First-principles data

ZrPbTeSe6 (Cm) by PBEsol -> atomic volume 25.5 Å³/atom
Cr1 Ru2 V1 (P4/mmm) by r2SCAN -> atomic volume 13.4 Å³/atom
InSb-I, +2% [110] uniaxial strain by PET-OMAD-S+D3(BJ) (machine-learned potential) -> atomic volume 33.6 Å³/atom [lab value: unstrained InSb (F-43m): volume = 33.85 Å³/atom (diffraction)]
Mg2 Se1 Te1 (I4̄2d), +1.5% (100) biaxial strain by PBEsol -> atomic volume 29.8 Å³/atom
Co4 Ni1 Pd1 Y6 (I4/mmm), -1.2% [100] uniaxial strain by HSE06 -> atomic volume 20.4 Å³/atom
BeCdGe2P4 (I-4) by MACE-MPA-0 (machine-learned potential) -> atomic volume 20.3 Å³/atom
Ag2 Cd1 S3 Se1 Sn1 (Cm) by PBEsol -> atomic volume 24.5 Å³/atom
In1 Mg1 Pd1 Ru1 (F4̄3m) by AM05 -> atomic volume 15.7 Å³/atom
Cu3Au-type Ni₃In by SevenNet-0 (machine-learned potential) -> atomic volume 13.0 Å³/atom
Ag1 Hf1 Pd3 Zr1 (Imm2) by OFR2 -> atomic volume 17.0 Å³/atom
Lu (P6₃/mmc) by BLYP -> atomic volume 29.9 Å³/atom [lab value: volume = 29.50 Å³/atom (diffraction)]
K3 S1 Sc3 Se2 Te3 (Cm) by r2SCAN -> atomic volume 28.6 Å³/atom
Bi1 O2 S2 Sb1 (Cmcm) by LDA -> atomic volume 17.7 Å³/atom
Al4 As4 Mg1 Se1 (R3m) by PBEsol -> atomic volume 23.4 Å³/atom
BaAg3Ga (I4mm) by r²SCAN+SOC -> atomic volume 24.1 Å³/atom
β-Ta₂H by LDA -> atomic volume 12.4 Å³/atom
Sr4SiGeO8 (F222) by PBEsol -> atomic volume 15.4 Å³/atom
Mg2 Sr1 Zn2 (C2/m) by PBEsol -> atomic volume 24.4 Å³/atom
As1 Ca1 H1 Zn1 (R3̄m) by PBEsol+D3(BJ) -> atomic volume 16.7 Å³/atom
As3 B2 In4 P3 (P3m1), pressure: 4 GPa by PET-OMat-S (machine-learned potential) -> atomic volume 21.4 Å³/atom
Fe1 Nb1 Ti2 V2 (C2/m) by PBEsol -> atomic volume 14.7 Å³/atom
Ta3 Te1 (Pm3̄n) by PBEsol -> atomic volume 18.0 Å³/atom
Si1 Ti3 (Pm3̄m) by PET-OMat-S (machine-learned potential) -> atomic volume 15.5 Å³/atom
Sr2AsBr (C2/m) by PBEsol -> atomic volume 31.9 Å³/atom